Calculated properties

When LiBaH3 (Pm-3m) is calculated with HSE06 hybrid DFT, the computed bandgap energy is 3.16 eV.

We ran revPBE on Cu₂AsF (P4̄m2) and found that its computed bandgap energy is 0.00 eV.

We ran HSE06 hybrid DFT on PbSiC₂ (P4̄m2) and found that its computed bandgap energy is 1.68 eV.

When Al₄Se₃S (P3m1) (+3% biaxial strain parallel to (0001)) is calculated with GW (G0W0@PBE), the computed bandgap energy is 1.93 eV.

When LaCu2Si2 (I4/mmm) (+4.5% uniaxial strain along [110]) is calculated with DFT-LDA, the computed bandgap energy is 0.00 eV. In the lab, unstrained LaCu2Si2 (ThCr2Si2 type, I4/mmm) shows a band gap of 0 eV (a metal, no gap).

When Mo₂SiGe₃ (Pm) (+3% (001) biaxial strain, out-of-plane dimension fixed) is calculated with r2SCAN meta-GGA, the computed bandgap energy is 0.00 eV.

When Te (tellurium) (Pm3̄m) (+0.75% biaxial strain parallel to (110)) is calculated with DFT (PBE), the computed bandgap energy is 0.00 eV. As measured, unstrained Te (trigonal) has a band gap of 0.33 eV (300 K, direct).

When GeSb₂Te₄ (GST124) (R3m) (+1.5% biaxial strain parallel to (0001)) is calculated with SCAN (remark: doubtful: the gap is so narrow that the bands may be crossed or inverted), the computed bandgap energy is 0.14 eV.

When In₃GaP₄ (Cm) (+1% axial strain in the [001] direction) is calculated with vdW-DF, the computed bandgap energy is 0.67 eV. Measurements on In0.75Ga0.25P (P63mc) find a band gap of 1.6 eV (nanostructure, 10 K, photoluminescence assigned to band-to-band emission).

We ran DFT (PBEsol) on TiV₃O₈ (Cm) (-3.6% (001) biaxial strain, out-of-plane dimension fixed) and found that its computed bandgap energy is 0.00 eV.

When GeBi4Te7 (P-3m1) is calculated with LDA (VWN), the computed bandgap energy is 0.36 eV. When GeBi4Te7 (P-3m1) is measured, the band gap is 0.21 eV (electrical resistivity).

When LiAlSn₂O₆ (R3) (+2.4% biaxial strain parallel to (0001)) is calculated with r2SCAN meta-GGA, the computed bandgap energy is 2.81 eV.

When ScB₅N₆ (R32) is calculated with HSE06 hybrid DFT, the computed bandgap energy is 3.67 eV.

We ran r2SCAN meta-GGA on NbMoN₂ (P6̄m2) (+2.25% shear deformation between [0001] and [11̄00]) and found that its computed bandgap energy is 0.00 eV.

When RuCoNiSi₆ (P3m1) (+2.25% shear deformation between [112̄0] and [0001]) is calculated with DFT (PBE), the computed bandgap energy is 0.00 eV.

We ran HSEsol on 1T-hafnium diselenide (P3̄m1) (+1.5% biaxial strain parallel to (0001)) and found that its computed bandgap energy is 0.93 eV. Measurements on unstrained HfSe2 (P-3m1) find a band gap of 1.1 eV.

When Hf₃NbO₈ (Pm3̄m) (+1.5% biaxial strain parallel to (001)) is calculated with r2SCAN meta-GGA, the computed bandgap energy is 0.00 eV.

We ran r2SCAN meta-GGA on GdGaGe (P6̄m2) and found that its computed bandgap energy is 0.00 eV.

When In₂AlP₂As (P3m1) is calculated with HSE06 hybrid DFT, the computed bandgap energy is 1.37 eV.

When cubic perovskite CsCdF3 (Pm-3m) (-1.6% biaxial strain in the (001) plane) is calculated with HSE06 hybrid DFT, the computed bandgap energy is 5.41 eV.

When Al₃As₂Sb (P3m1) is calculated with PBE0, the computed bandgap energy is 1.99 eV.

When Hg₂Ge (Fm3̄m) is calculated with DFT (PBEsol), the computed bandgap energy is 0.00 eV.

When a two-dimensional structure of Ti₂S₃Se is calculated with DFT (PBE), the computed bandgap energy is 0.00 eV.

We ran DFT (PBEsol) on In₅P₃As₂ (Cm) (-1.5% [001] uniaxial strain, lateral dimensions fixed) (remark: doubtful: the gap is so narrow that the bands may be crossed or inverted) and found that its computed bandgap energy is 0.12 eV. In the lab, In5P3As2 (alloy, F-43m) shows a band gap of 0.93 eV (film, 4 K, photoluminescence).